DFT results

At the r2SCAN+rVV10 level, a (010)-oriented surface of NiTe2 (nickel ditelluride) [Pnnm] (spin-unpolarized) shows a work function of 4.70 eV. When NiTe2 (P-3m1) is measured, the work function is 4.5 eV (single crystal, (0001) face, 300 K, low-energy cutoff in two-photon photoemission).
According to r²SCAN, the (100) CoNi3Si8 surface [Pm-3m] (spin-unpolarized) has a work function of 4.64 eV.
At the r2SCAN+rVV10 level, the (100) rock-salt scandium monoarsenide surface shows a work function of 4.39 eV.
At the r²SCAN level, the (010) surface of Sr2Ti2RuN5 [Immm] shows a work function of 3.21 eV.
At the r²SCAN level, the (010) surface of Ta4Mn5CoAl2 [C2/m] shows a work function of 4.09 eV.
At the r²SCAN level, the (111) surface of YCoSi2 [Cmcm] (no spin) shows a work function of 4.25 eV.
At the GGA-PBEsol level, the (112) CuAl2-type iron digermanide surface shows a work function of 4.47 eV.
According to r²SCAN, the (111) Fe6CoPt surface [Pm-3] has a work function of 4.22 eV.
According to GGA-PBEsol, a (10-10)-oriented surface of TiAs (titanium monoarsenide) [P6_3/mmc] has a work function of 4.39 eV.
At the r²SCAN level, the (100) Sr4Tc5O15 surface [P4/m] shows a work function of 4.49 eV.
According to r²SCAN, the (311) FeBe2 surface [Fd-3m] has a work function of 4.71 eV.
At the GGA-PBEsol level, the (11-26) Hf3O surface [R-3c] shows a work function of 3.47 eV.
At the r²SCAN level, the (10-12) NaTi2Se3 surface [P6_3/mmc] shows a work function of 4.15 eV.
According to r²SCAN, the (107) Mn2Ir2Al surface [I4/mmm] has a work function of 4.37 eV.
According to GGA-PBEsol, the (201) HfSn surface [P2_13] has a work function of 4.08 eV.
At the r²SCAN level, the (10-14) ZrWC2 surface [R-3m] shows a work function of 3.40 eV.
According to r2SCAN+rVV10, the (001) LiCr4Se5 surface [I4/m] has a work function of 4.37 eV.
At the r²SCAN level, the (001) TcRu3 surface [Pmmn] shows a work function of 4.66 eV.
According to r²SCAN, the (130) Ti2P surface [Pnnm] has a work function of 4.20 eV.
At the r²SCAN level, the (310) ordered Sn0.5Ge0.5 surface [C2/m] shows a work function of 4.34 eV.
According to r²SCAN, the (211) FeAg surface [P4/mmm] has a work function of 4.10 eV.
At the r²SCAN level, the (210) LuCoC surface [P4/mmm] shows a work function of 3.12 eV.
According to r²SCAN, the (100) cubic dititanium carbide surface has a work function of 3.80 eV.
According to r²SCAN, the (111) surface of Co3Ga [P4/mmm] has a work function of 4.86 eV.
According to r²SCAN, the (111) Mn5PdPt4 surface [C2/m] has a work function of 4.27 eV.
At the r²SCAN level, the (10-1) CuV8O20 surface [P2/m] shows a work function of 6.84 eV.
At the r²SCAN level, the (201) BaLaV2O6 surface [P4/mmm] shows a work function of 2.78 eV.
At the r²SCAN level, the (101) Ti2Si surface [I4/mcm] shows a work function of 3.57 eV.
At the r²SCAN level, the (001) surface of NbVAsP [P21/m] shows a work function of 4.96 eV.
According to r²SCAN, the (001) Mn3FeIr2 surface [Imma] has a work function of 4.44 eV.
At the r²SCAN level, the (121) VAu4 surface [I4/m] shows a work function of 4.81 eV.
At the r²SCAN level, the (111) MoFe3Al6Si2 surface [P4/mmm] shows a work function of 4.46 eV.